[DFT (PBE)] Ni₉Ga₃C (space group P4/mmm), +1.5% biaxial strain in (001), no Poisson relaxation: mean distance to the nearest neighbour = 2.264 Å, shortest distance from Ni to its first shell of neighbours = 1.859 Å, longest distance from Ni to its first shell of neighbours = 2.672 Å
[DFT (PBEsol)] TaWTe₄, ultrathin sheet, both in-plane lattice constants changed by +3%: density of states within about 0.2 eV of the Fermi level = 0.652 states/eV per atom, energy relative to the unstrained cell = 15.73 meV/atom, mean in-plane stress, positive in tension = 2.371 N/m
[hybrid DFT (HSE06)] ordered W₀.₅Mo₀.₅S₀.₅Se₁.₅ (space group P3m1): theoretical smallest direct gap = 2.007 eV
[HSE06@PBE] HfSnSi₂O₈ (space group I4̄m2), -3.6% biaxial strain in (001), no Poisson relaxation: theoretical band gap = 5.30 eV
[revPBE] FeBr₂, ultrathin sheet: theoretical band gap = 0.00 eV
[DFT (r2SCAN)] cubic Y₂O₃: theoretical band gap = 4.76 eV; vs observed: band gap 5.5 eV (bixbyite)
[SevenNet-0 (machine-learned potential)] ThSn₂O₆ (space group P3̄1m): shear modulus (Hill average) = 57.24 GPa, Young's modulus (Hill average) = 152.3 GPa, highest zone-centre vibration of the computed cell = 626.1 cm⁻¹, Poisson's ratio (Hill average) = 0.330, longitudinal speed of sound in a polycrystal = 5.564 km/s, transverse speed of sound in a polycrystal = 2.800 km/s
[DFT (PBE)] L12-ordered Pt₃Ni (remark: doubtful): magnetic moment = 0.31 μB per atom
[DFT (r2SCAN)] BiCuSeO (space group P4/nmm), at p = 2.5 GPa: volume = 16.9 Å³ per atom
[PBE0@PBE] ordered In₀.₅GaAl₀.₅O₃ (space group Cm), +1.5% biaxial strain in (100), no Poisson relaxation: theoretical band gap = 4.29 eV
[optB88-vdW] YAl₂Si₂ (space group P3̄m1), at p = 8 GPa (remark: without LO-TO splitting): highest zone-center phonon = 416 cm⁻¹
[mBJ] InScSe₃ (space group P6₃/mmc): hole mass (harmonic mean over directions) = 0.224 m_e
[DFT (PBE)] ZrWN₂ (space group P3̄m1): volume = 11.2 Å³ per atom
[DFT (r2SCAN)] In2SeS (space group Pmn21), +1.6% biaxial strain in the (001) plane: longest distance from Se to its first shell of neighbours = 2.676 Å, strain normal to the (001) plane = -0.479 %
[DFT (PBE)] GaYSb₂ (space group P3m1): formation energy = -0.27 eV per atom
[PET-MAD-S 1.6+D3(BJ) (machine-learned potential)] ScInN2 (space group Cm): lowest optical phonon at the zone centre (negative if imaginary) = 119.2 cm⁻¹
[DFT (PBE)] ordered Na₂AuSb₀.₅As₀.₅ (space group Amm2), ε_biax = -1.5% in the (100) plane: volume = 24.5 Å³ per atom
[PET-OMat-S (machine-learned potential)] ordered In₀.₅Ga₀.₅Sb (space group P3m1), -1% strain applied along the [112̄0] axis: lowest optical phonon at the zone centre (negative if imaginary) = 31.64 cm⁻¹
[mBJ] Be₂YN₂Cl (space group P6̄m2): electron effective mass = 1.31 electron masses
[DFT (PBEsol)] NaAuH₂O₂ (space group Pm): formation energy = -0.70 eV per atom
[DFT (PBE)] NbSiC₂ (space group P6₃mc), at p = 4 GPa: theoretical band gap = 0.00 eV
[MACE-MPA-0 (machine-learned potential)] ordered Ta₁.₅Nb₁.₅VN₄ (space group P3m1), -2% strain applied along the [112̄0] axis: volume = 10.4 Å³ per atom
[DFT (PBEsol)] TiCo6Ge6 (space group P6/mmm), -3.6% biaxial strain in the (11-20) plane, other dimensions held: density of states within about 0.4 eV of the Fermi level = 0.682 states/eV per atom, mean in-plane stress, positive in tension = -22.45 GPa
[DFT (r2SCAN)] L12 Fe3Pt (space group Pm-3m), +2.4% biaxial strain in the (001) plane, other dimensions held: magnetic moment = 2.33 μB per atom; vs observed: unstrained Fe3Pt (Cu3Au (L1_2) type, ordered, Pm-3m): saturation moment per atom 2.2 μB (extrapolated to 0 K, magnetization)